r²SCAN predicts that triclinic CaP₁₀Si₇ in P1, #1 has a compression modulus of 51 GPa.
r²SCAN gives trigonal CaCu₂Se₂ in P3̄m1, #164 a compression modulus of 70 GPa.
PBEsol gives AlC₃Ta₄ MAX phase a compression modulus of 249 GPa. When AlC3Ta4 (P63/mmc) is measured, the bulk modulus is 260 GPa.
r²SCAN gives CaLaNiFeO6 in Pc a compression modulus of 176 GPa.
r²SCAN gives rhombohedral GeN₃Sr₃ in R3̄, #148 a compression modulus of 70 GPa.
r²SCAN predicts that hexagonal Mg₇Sn in P6̄m2, #187 has a compression modulus of 43 GPa.
r²SCAN predicts that monoclinic Fe₆Zn₅ in C2/m, #12 has a compression modulus of 123 GPa.
r²SCAN predicts that rock-salt ZnO in Fm-3m has a compression modulus of 193 GPa. Experiment gives it a bulk modulus of 202.5 GPa (powder, 300 K, high-pressure X-ray diffraction).
r²SCAN gives orthorhombic B₄Mo₃Ti₃ in Amm2, #38 a compression modulus of 253 GPa.
r²SCAN+U predicts that beta-AsCrO₄ has a compression modulus of 109 GPa.
r²SCAN predicts that tetragonal GeO₂Sc₂ in I4/mmm, #139 has a compression modulus of 83 GPa.
r²SCAN+rVV10 gives CaY2Te4 in P2/m a compression modulus of 37 GPa.
r²SCAN+U predicts that Ba2MnTeO6 in Fm-3m has a compression modulus of 128 GPa.
r²SCAN+U predicts that triclinic CuMn₂O₁₂P₃ in P1̄, #2 has a compression modulus of 83 GPa.
r²SCAN predicts that tetragonal HgMg₃Te₄ in I4̄2m, #121 has a compression modulus of 38 GPa.
r²SCAN gives tetragonal FeNb₄P in P4/mcc, #124 a compression modulus of 193 GPa.
r²SCAN+rVV10 predicts that hexagonal AgBiCa in P6₃mc, #186 has a compression modulus of 53 GPa.
r²SCAN gives Hg2SnSe4 in I-4 a compression modulus of 30 GPa.
r²SCAN gives orthorhombic CaNi₂O₄ in Cmcm, #63 a compression modulus of 183 GPa.
r²SCAN+rVV10 predicts that cubic Cs₂HgTe in Fm3̄m, #225 has a compression modulus of 15 GPa.
r²SCAN predicts that triclinic K₃NS₂O₆·H₂O in P1̄, #2 has a compression modulus of 28 GPa.
r²SCAN+U predicts that triclinic O₃₂V₂₅ in P1, #1 has a compression modulus of 178 GPa.
r²SCAN predicts that Ir4Si5 in P21/m has a compression modulus of 218 GPa.
r²SCAN+rVV10 predicts that monoclinic CdTe₃Zn₂ in Cc, #9 has a compression modulus of 49 GPa.